{"compound": "lithium orthotellurate", "space_group": "#148", "method": "r2SCAN+rVV10", "remark": "without LO-TO splitting", "top zone-centre optical mode [cm⁻¹]": 705}
{"compound": "potassium lanthanum sulfide", "space_group": "#166", "method": "r2SCAN+rVV10", "remark": "without LO-TO splitting", "top zone-centre optical mode [cm⁻¹]": 246}
{"compound": "magnesium indium selenide", "space_group": "#11", "method": "r²SCAN", "remark": "without LO-TO splitting", "top zone-centre optical mode [cm⁻¹]": 302}
{"compound": "K2Zr(PO4)2", "space_group": "#147", "method": "r²SCAN", "remark": "without LO-TO splitting", "top zone-centre optical mode [cm⁻¹]": 1187}
{"compound": "calcium fluosilicate", "space_group": "#148", "method": "r2SCAN+rVV10", "remark": "without LO-TO splitting", "top zone-centre optical mode [cm⁻¹]": 722}
{"compound": "Th2N2Te", "space_group": "I4/mmm", "method": "r2SCAN+rVV10", "remark": "without LO-TO splitting", "top zone-centre optical mode [cm⁻¹]": 544}
{"compound": "SrS3O10", "space_group": "#1", "method": "r2SCAN+rVV10", "remark": "without LO-TO splitting", "top zone-centre optical mode [cm⁻¹]": 1428}
{"compound": "KLiBaZnF6", "space_group": "#216", "method": "r²SCAN", "remark": "without LO-TO splitting", "top zone-centre optical mode [cm⁻¹]": 477}
{"compound": "LiCuZrS3", "space_group": "#36", "method": "r2SCAN+rVV10", "remark": "without LO-TO splitting", "top zone-centre optical mode [cm⁻¹]": 351}
{"compound": "BiGaO3", "space_group": "#7", "method": "r²SCAN", "remark": "without LO-TO splitting", "top zone-centre optical mode [cm⁻¹]": 718}
{"compound": "marcasite ferrous disulfide", "method": "r²SCAN", "remark": "without LO-TO splitting", "top zone-centre optical mode [cm⁻¹]": 458, "experimental value": "highest zone-centre phonon 455 cm⁻¹ (Raman scattering)"}
{"compound": "ZnBeSi2O6", "space_group": "#148", "method": "r2SCAN+rVV10", "remark": "without LO-TO splitting", "top zone-centre optical mode [cm⁻¹]": 1125}
{"compound": "YPaPoO6", "space_group": "#12", "method": "r²SCAN", "remark": "without LO-TO splitting", "top zone-centre optical mode [cm⁻¹]": 628}
{"compound": "Rb6W2MoO12", "space_group": "C2/m", "method": "r²SCAN", "remark": "without LO-TO splitting", "top zone-centre optical mode [cm⁻¹]": 938}
{"compound": "K4BeSb2", "space_group": "#166", "method": "r2SCAN+rVV10", "remark": "without LO-TO splitting", "top zone-centre optical mode [cm⁻¹]": 725}
{"compound": "dibarium titanate", "space_group": "#42", "method": "r²SCAN", "remark": "without LO-TO splitting", "top zone-centre optical mode [cm⁻¹]": 533}